Simulation summary

AsGa2InSb2 (space group P3m1) (-4.5% biaxial strain in the (10-10) plane) was studied in r²SCAN (remark: without LO-TO splitting), where its highest zone-center phonon equals 237 cm-1. Within r2SCAN+D3(BJ), CaS3 (space group Aea2) (remark: without LO-TO splitting) is found to have a highest zone-center phonon of 498 cm-1. AlCaNi3Zn (space group P2/m) was studied in DFT-LDA (remark: without LO-TO splitting), where its highest zone-center phonon equals 402 cm-1. Within HSE, Cu2Ni (space group I4/mmm) (-2.4% uniaxial strain along [110]) (remark: without LO-TO splitting) is found to have a highest zone-center phonon of 244 cm-1. L12 Au3Li (on the lattice of Au3Cu) was studied in r²SCAN (remark: without LO-TO splitting), where its highest zone-center phonon equals 288 cm-1. Within GGA-PBEsol, ordered In0.2Ga0.8P0.2As0.8 (space group R3m) (+1.5% biaxial strain in the (0001) plane) (remark: without LO-TO splitting) is found to have a highest zone-center phonon of 348 cm-1. Pd6GeSi2 (space group P-6) was studied in SevenNet-l3i5 (machine-learned potential) (remark: without LO-TO splitting), where its highest zone-center phonon equals 343 cm-1. AuNi4 (space group C2/m) was studied in PET-OMat-S (machine-learned potential) (remark: without LO-TO splitting), where its highest zone-center phonon equals 279 cm-1. AlCu (space group Pm-3m) was studied in GGA-PBEsol (remark: without LO-TO splitting), where its highest zone-center phonon equals 252 cm-1. AgCuTi4 (space group Cmmm) was studied in EAM (force field) (remark: doubtful: it relaxed to a cell whose proportions differ from the given one's by over 8%; without LO-TO splitting), where its highest zone-center phonon equals 279 cm-1. AuBi3In2 (space group Cm) was studied in GGA-PBEsol (remark: without LO-TO splitting), where its highest zone-center phonon equals 130 cm-1. Within GGA-PBEsol, Ba2HFI2 (space group P-4m2) (on the lattice of Ba2HFBr2) (remark: without LO-TO splitting) is found to have a highest zone-center phonon of 840 cm-1. AlCo2Si (space group Fm-3m) (+1.6% biaxial strain in the (110) plane) was studied in HSE (remark: without LO-TO splitting), where its highest zone-center phonon equals 374 cm-1. CGaNb2 MAX phase (+2.4% biaxial strain in the (10-10) plane) was studied in CHGNet 0.3.0 (machine-learned potential) (remark: without LO-TO splitting), where its highest zone-center phonon equals 354 cm-1. Within PET-MAD-S 1.6 (machine-learned potential), InLu2Se (space group R-3m) (remark: without LO-TO splitting) is found to have a highest zone-center phonon of 187 cm-1. BCu6Sn2 (space group Fm-3m) was studied in HSE12 (remark: without LO-TO splitting), where its highest zone-center phonon equals 493 cm-1. Within PET-OMAD-S (machine-learned potential), Al3Ga2Sb2As3 (space group Cm) (-0.5% biaxial strain in the (001) plane) (remark: without LO-TO splitting) is found to have a highest zone-center phonon of 348 cm-1. B3Re (space group R-3m) was studied in SevenNet-0 (machine-learned potential) (remark: doubtful: it relaxed to a cell whose proportions differ from the given one's by over 8%; without LO-TO splitting), where its highest zone-center phonon equals 1171 cm-1. ordered Li3As0.5Sb0.5 (space group P-6m2) was studied in PET-OMAD-S (machine-learned potential) (remark: without LO-TO splitting), where its highest zone-center phonon equals 458 cm-1. PbS2Se2Zn3 (space group Pm) (on the lattice of HgZn3S2Se2) was studied in HSE (remark: without LO-TO splitting), where its highest zone-center phonon equals 353 cm-1. Within PBEsol0+SOC, LiSc2NbO6 (space group R3) (+3% biaxial strain in the (0001) plane) (remark: without LO-TO splitting) is found to have a highest zone-center phonon of 735 cm-1. Within r²SCAN, AsGa2In2N3 (space group Pmm2) (+1.2% biaxial strain in the (010) plane) (remark: without LO-TO splitting) is found to have a highest zone-center phonon of 551 cm-1. Within revPBE0, SrBr2 (space group Fm-3m) (on the lattice of BaBr2) (remark: without LO-TO splitting) is found to have a highest zone-center phonon of 85 cm-1. Within MACE-MPA-0 (machine-learned potential), InK3Nb2O8 (space group P-3m1) (remark: without LO-TO splitting) is found to have a highest zone-center phonon of 854 cm-1. Within PET-OMat-S (machine-learned potential), LiSrZn (space group P4/nmm) (on the lattice of SrMgZn) (remark: without LO-TO splitting) is found to have a highest zone-center phonon of 269 cm-1. SiW2 (space group I4/mcm) was studied in SevenNet-l3i5 (machine-learned potential) (remark: without LO-TO splitting), where its highest zone-center phonon equals 486 cm-1. Within LC-ωPBE, Ca2IInO6 (space group R3) (remark: without LO-TO splitting) is found to have a highest zone-center phonon of 775 cm-1. Within HSE06+D3(BJ), SeV2 (space group P4/nmm) (on the lattice of V2Te) (remark: without LO-TO splitting) is found to have a highest zone-center phonon of 337 cm-1. AgInSc6Zn4 (space group I4/mmm) was studied in GGA-PBEsol (remark: without LO-TO splitting), where its highest zone-center phonon equals 246 cm-1. N3Rb (space group R-3m) was studied in SG4 (remark: without LO-TO splitting), where its highest zone-center phonon equals 2198 cm-1. When N3Rb (I4/mcm) is measured, the highest zone-centre phonon is 2008 cm⁻¹ (infrared). Within PET-OMat-S (machine-learned potential), CdMgS3Sn (space group P3m1) (+1% biaxial strain in the (11-20) plane, other dimensions held) (remark: without LO-TO splitting) is found to have a highest zone-center phonon of 272 cm-1. α-quartz O2Si was studied in r²SCAN (remark: without LO-TO splitting), where its highest zone-center phonon equals 1163 cm-1. As measured, it has a highest zone-centre phonon of 1157 cm⁻¹ (1.5 K, infrared reflectivity fit).